First-principles data

## trigonal AuCuCoSn (P3m1, #156), 10 GPa
LDA results
DOS within ~0.2 eV of E_F: 0.589 states/eV per atom
average electron speed at the Fermi level: 3.778 10⁵ m/s

## tetragonal EuMoCoP2 (I-4m2, #119)
r²SCAN results
remark: doubtful: it relaxed to a cell whose proportions differ from the given one's by over 8%
elastic stiffness constant C13: 75.18 GPa
elastic stiffness constant C33: 65.23 GPa
elastic stiffness constant C44: 39.59 GPa
maximum local spin moment: 6.857 μB
Poisson's ratio (Voigt–Reuss–Hill average): 0.327
speed of sound (longitudinal, polycrystalline): 4.101 km/s

## monoclinic CaP4 (P2_1/c, #14)
HSE06 results
average Ca-site bond length (6 nearest neighbors): 2.974 Å

## trigonal V2MoCo9 (P-3m1, #164)
RPA@PBEsol results
remark: doubtful: it includes the strain energy of another functional's geometry
mixing energy relative to VCo3 and MoCo3 in the Pm-3m structure: -11.38 meV per atom

## tetragonal AgCuAl2Se4 (I-4, #82)
PET-MAD-S 1.6+D3(BJ) (machine-learned potential) results
min. optical phonon freq. at Γ (imag. as negative): 40.83 cm-1

## monoclinic Hf2GeS4Se2 (Cm, #8), [010] axis strained uniaxially by -0.5%
SevenNet-0+D3(BJ) (machine-learned potential) results
min. optical phonon freq. at Γ (imag. as negative): 52.76 cm-1

## rhombohedral Ga5N2PAs2 (R3m, #160)
PET-OMAD-S (machine-learned potential) results
K_0: 91 GPa

## monoclinic MgIn2Se2Te2 (C2, #5)
AM05 results
calculated band-gap energy: 1.08 eV

## tetragonal NaK3S2 (P-4m2, #115)
GAM results
min. optical phonon freq. at Γ (imag. as negative): 52.67 cm-1

## cubic spinel zinc gallate, [110] axis strained uniaxially by -1.5%
HSE06 results
remark: without LO-TO splitting
highest-frequency Γ mode without LO–TO splitting: 721 cm-1
lab value: unstrained ZnGa2O4 (Fd-3m): highest zone-centre phonon = 706 cm⁻¹ (powder, Raman)

## triclinic In6Te3Se2S (P1, #1)
HSE06+D3(BJ) results
remark: doubtful: it relaxed to a cell whose proportions differ from the given one's by over 8%
calculated band-gap energy: 1.34 eV

## rhombohedral Na2PbHgCl6 (R3, #146), +1.5% strain along the [1-100] axis, no transverse cell relaxation
rSCAN results
calculated band-gap energy: 2.67 eV

## trigonal In4NPAs2 (P3m1, #156), +3% (10-10) biaxial strain
HSE06 results
atomic volume: 25.1 Å3/atom

## SnCd3SSe3 (R3m)
r²SCAN results
DOS within ~0.2 eV of E_F: 0.099 states/eV per atom

## tetragonal Ti2NiSi2 (P4/mbm, #127)
PBEsol results
elastic stiffness constant C33: 251.6 GPa
elastic stiffness constant C44: 137.3 GPa
Poisson's ratio (Voigt–Reuss–Hill average): 0.238
speed of sound (longitudinal, polycrystalline): 7.849 km/s
shear sound speed (polycrystalline): 4.602 km/s
Debye temperature Θ_D from the average sound velocity: 637.0 K

## L12 ZnPt3 (Pm-3m)
r²SCAN results
min. optical phonon freq. at Γ (imag. as negative): 107.5 cm-1

## trigonal GeSi5C5Sn (P3m1, #156), 20 GPa
rMS-RPBEl results
atomic volume: 11.5 Å3/atom

## cubic Hf2MoFe (Fm-3m, #225)
r²SCAN results
atomic volume: 16.7 Å3/atom

## tetragonal TaIrRhZn (I-4m2, #119), [001] axis strained uniaxially by -0.75%
LDA results
DOS within ~0.2 eV of E_F: 0.287 states/eV per atom
average electron speed at the Fermi level: 7.151 10⁵ m/s
strain-induced change in total energy: 0.386 meV per atom
uniaxial stress (tension positive): -1.335 GPa

## SrGaAlS4 (P4/nbm)
PET-MAD-S 1.6 (machine-learned potential) results
atomic volume: 23.5 Å3/atom

## ScGaAl2N4 (Cmmm), +2% biaxial strain in the (100) plane, other dimensions held
PET-OMat-S (machine-learned potential) results
strain-induced change in total energy: 13.02 meV per atom
average in-plane normal stress (+ tensile, − compressive): 10.38 GPa

## orthorhombic CdHg2ZnTe2S2 (Amm2, #38)
MACE-MPA-0 (machine-learned potential) results
atomic volume: 29.9 Å3/atom

## Au4Sn3GeAs4 (P1)
r2SCAN+D3(BJ)-ATM results
heat of formation: -0.09 eV/atom

## orthorhombic lanthanum tantalate, +2% strain along the [010] axis, no transverse cell relaxation
PBEsol results
min. optical phonon freq. at Γ (imag. as negative): 55.86 cm-1
⟨ε_∞⟩: 5.122
static refractive index n(0) averaged over directions: 2.263
lab value: unstrained LaTaO4 (monoclinic P21/c): electronic permittivity = 4.63 (ceramic, 300 K, infrared reflectivity fit)